[vdW-DF-cx] Na10In2Se3S5 (P1): volume per atom = 24.8 Å^3/atom
[MACE-MPA-0 (machine-learned potential)] zinc-blende cadmium(II) sulfide (F-43m, #216): volume per atom = 26.3 Å^3/atom [experiment: volume 24.81 Å³/atom (diffraction)]
[GGA-PBEsol] WSiC2 (P3m1): volume per atom = 11.5 Å^3/atom
[rev-vdW-DF2] SnBiSbTe4 (R3m, #160): volume per atom = 33.3 Å^3/atom